Computed values

monoclinic SrCd5O6 (C2/m) by DFT-PBEsol → Hill-averaged shear modulus GH 50.06 GPa, Hill Young's modulus EH 133.3 GPa, max. Γ phonon freq. (computed cell) 452.5 cm⁻¹, Poisson's ratio νH in the Hill approximation 0.331, polycrystalline longitudinal elastic wave velocity vl 5.086 km/s, shear sound speed (polycrystalline) 2.555 km/s
tetragonal Ag2MnSnSe4 (I-42m) by SevenNet-l3i5 (machine-learned potential) → Hill-averaged shear modulus GH 10.68 GPa, Hill Young's modulus EH 29.63 GPa, stiffness matrix element C11 49.01 GPa, stiffness matrix element C12 39.82 GPa, stiffness matrix element C13 40.45 GPa, stiffness matrix element C33 59.81 GPa
MoGeSi (Fdd2) by PET-OMAD-S (machine-learned potential) → Hill-averaged shear modulus GH 102.5 GPa, Hill Young's modulus EH 259.9 GPa, Poisson's ratio νH in the Hill approximation 0.268, polycrystalline longitudinal elastic wave velocity vl 6.458 km/s, shear sound speed (polycrystalline) 3.635 km/s, Debye temperature ΘD from the average sound velocity 499.2 K
monoclinic WAlO4 (P21/c) by PET-OMAD-S (machine-learned potential) → Hill-averaged shear modulus GH 115.4 GPa, Hill Young's modulus EH 296.0 GPa, energy difference ΔE with respect to the C2/m phase 110.3 meV/atom, Poisson's ratio νH in the Hill approximation 0.283, polycrystalline longitudinal elastic wave velocity vl 7.128 km/s, shear sound speed (polycrystalline) 3.924 km/s
YNiSiN (P4/nmm) by PET-OMAD-S (machine-learned potential) → Hill-averaged shear modulus GH 72.95 GPa, Hill Young's modulus EH 189.3 GPa, stiffness matrix element C11 207.3 GPa, stiffness matrix element C12 110.2 GPa, stiffness matrix element C13 125.7 GPa, stiffness matrix element C33 290.5 GPa
tetragonal Hf2PdPt5 (I4/mmm) by PET-OMAD-S (machine-learned potential) → Hill-averaged shear modulus GH 108.8 GPa, Hill Young's modulus EH 280.4 GPa, max. Γ phonon freq. (computed cell) 185.4 cm⁻¹, ΔH_mix relative to HfPd3 (Pm-3m) and HfPt3 (Pm-3m) -12.76 meV/atom, Poisson's ratio νH in the Hill approximation 0.288, polycrystalline longitudinal elastic wave velocity vl 4.391 km/s
HfNiCu (I4mm) by MACE-MPA-0 (machine-learned potential) → Hill-averaged shear modulus GH 69.24 GPa, Hill Young's modulus EH 179.0 GPa, stiffness matrix element C11 191.7 GPa, stiffness matrix element C12 117.6 GPa, stiffness matrix element C13 99.32 GPa, stiffness matrix element C33 294.1 GPa
rhombohedral B5Al2P4As3 (R3m) by PET-OMAD-S (machine-learned potential) → Hill-averaged shear modulus GH 70.15 GPa, Hill Young's modulus EH 174.6 GPa, stiffness matrix element C11 197.6 GPa, stiffness matrix element C12 52.74 GPa, stiffness matrix element C13 65.14 GPa, stiffness matrix element C33 278.6 GPa
tetragonal W8AlB3 (P422) by PET-OMat-S (machine-learned potential) → Hill-averaged shear modulus GH 133.8 GPa, Hill Young's modulus EH 347.6 GPa, max. Γ phonon freq. (computed cell) 567.4 cm⁻¹, Poisson's ratio νH in the Hill approximation 0.299, polycrystalline longitudinal elastic wave velocity vl 5.387 km/s, shear sound speed (polycrystalline) 2.887 km/s
trigonal In4Ga2Sb5As (P3m1) by DFT-PBEsol → Hill-averaged shear modulus GH 22.82 GPa, Hill Young's modulus EH 58.87 GPa, stiffness matrix element C11 79.96 GPa, stiffness matrix element C12 31.43 GPa, stiffness matrix element C13 27.10 GPa, stiffness matrix element C33 88.61 GPa
orthorhombic ZnAsI (Cmcm) by rVV10 → Hill-averaged shear modulus GH 12.91 GPa, Hill Young's modulus EH 33.36 GPa, Poisson's ratio νH in the Hill approximation 0.292
orthorhombic Ga6As5Sb (Pmm2) by DFT-PBEsol → Hill-averaged shear modulus GH 39.76 GPa, Hill Young's modulus EH 98.80 GPa, Poisson's ratio νH in the Hill approximation 0.243, calculated Vickers hardness (empirical relation) 6.003 GPa, polycrystalline longitudinal elastic wave velocity vl 4.669 km/s, shear sound speed (polycrystalline) 2.722 km/s
hexagonal AgZr4InC2 (P-6m2) by PET-MAD-S 1.6 (machine-learned potential) → Hill-averaged shear modulus GH 53.79 GPa, Hill Young's modulus EH 138.6 GPa, stiffness matrix element C11 214.9 GPa, stiffness matrix element C12 61.24 GPa, stiffness matrix element C13 59.10 GPa, stiffness matrix element C33 193.0 GPa
orthorhombic MgSO4 (Cmcm), pressure: 5 GPa by DFT-r2SCAN → Hill-averaged shear modulus GH 67.78 GPa, Hill Young's modulus EH 167.2 GPa, Poisson's ratio νH in the Hill approximation 0.233, polycrystalline longitudinal elastic wave velocity vl 7.756 km/s, shear sound speed (polycrystalline) 4.574 km/s
orthorhombic Pd2Pt3Ag4 (Fmm2) by MACE-MPA-0 (machine-learned potential) → Hill-averaged shear modulus GH 43.50 GPa, Hill Young's modulus EH 117.8 GPa, max. Γ phonon freq. (computed cell) 162.5 cm⁻¹, ΔH_mix relative to Pd5Ag4 (I4/mmm) and Pt5Ag4 (I4/mmm) 2.760 meV/atom, Poisson's ratio νH in the Hill approximation 0.355, polycrystalline longitudinal elastic wave velocity vl 3.741 km/s
orthorhombic Ni6TaSb (Cmmm) by PET-OMat-S (machine-learned potential) → Hill-averaged shear modulus GH 71.30 GPa, Hill Young's modulus EH 190.1 GPa, Poisson's ratio νH in the Hill approximation 0.333, polycrystalline longitudinal elastic wave velocity vl 5.135 km/s, shear sound speed (polycrystalline) 2.568 km/s, Debye temperature ΘD from the average sound velocity 368.9 K
tetragonal MgAg2Se4 (I41/a) by DFT-PBEsol → Hill-averaged shear modulus GH 15.09 GPa, Hill Young's modulus EH 41.50 GPa, stiffness matrix element C11 71.24 GPa, stiffness matrix element C12 32.61 GPa, stiffness matrix element C13 57.16 GPa, stiffness matrix element C33 101.3 GPa
tetragonal Zr8FeNi3 (P422) by MACE-MPA-0 (machine-learned potential) → Hill-averaged shear modulus GH 28.68 GPa, Hill Young's modulus EH 79.63 GPa, max. Γ phonon freq. (computed cell) 213.2 cm⁻¹, ΔH_mix relative to Zr2Ni (I4/mcm) and Zr2Fe (I4/mcm) -1.336 meV/atom, Poisson's ratio νH in the Hill approximation 0.388, polycrystalline longitudinal elastic wave velocity vl 4.691 km/s
orthorhombic Zr3Ru (Immm) by PET-MAD-S 1.6 (machine-learned potential) → Hill-averaged shear modulus GH 52.99 GPa, Hill Young's modulus EH 135.9 GPa, Poisson's ratio νH in the Hill approximation 0.282, polycrystalline longitudinal elastic wave velocity vl 4.756 km/s, shear sound speed (polycrystalline) 2.621 km/s, Debye temperature ΘD from the average sound velocity 319.5 K
HfZrVN2 (R3m) by PET-OMAD-S (machine-learned potential) → Hill-averaged shear modulus GH 102.1 GPa, Hill Young's modulus EH 264.1 GPa, stiffness matrix element C11 372.3 GPa, stiffness matrix element C12 114.4 GPa, stiffness matrix element C13 143.0 GPa, stiffness matrix element C33 369.0 GPa
hexagonal KLiTe (P-6m2) by WC → Hill-averaged shear modulus GH 12.46 GPa, Hill Young's modulus EH 30.66 GPa, stiffness matrix element C11 46.33 GPa, stiffness matrix element C12 14.90 GPa, stiffness matrix element C13 6.45 GPa
monoclinic Mg2ZnCdTe4 (Pm) by SevenNet-l3i5 (machine-learned potential) → Hill-averaged shear modulus GH 12.75 GPa, Hill Young's modulus EH 34.17 GPa, max. Γ phonon freq. (computed cell) 238.8 cm⁻¹, ΔH_mix relative to MgCdTe2 (Pmn21) and MgZnTe2 (Pmn21) 3.039 meV/atom, Poisson's ratio νH in the Hill approximation 0.341, polycrystalline longitudinal elastic wave velocity vl 3.413 km/s
B2 YAg by PET-OMAD-S (machine-learned potential) → Hill-averaged shear modulus GH 27.64 GPa, Hill Young's modulus EH 72.99 GPa, stiffness matrix element C11 92.87 GPa, stiffness matrix element C12 55.17 GPa, stiffness matrix element C44 35.72 GPa, Poisson's ratio νH in the Hill approximation 0.320 [experimental value: C11 102.4 GPa (300 K, experiment quoted from Morris et al. 2004), C12 54 GPa (300 K, experiment quoted from Morris et al. 2004), C44 37.2 GPa (300 K, experiment quoted from Morris et al. 2004)]
Ag3AsSe4 (P-43m) by HISS → Hill-averaged shear modulus GH 12.20 GPa, Hill Young's modulus EH 33.62 GPa, stiffness matrix element C11 56.79 GPa, stiffness matrix element C12 40.34 GPa, stiffness matrix element C44 15.90 GPa, Poisson's ratio νH in the Hill approximation 0.378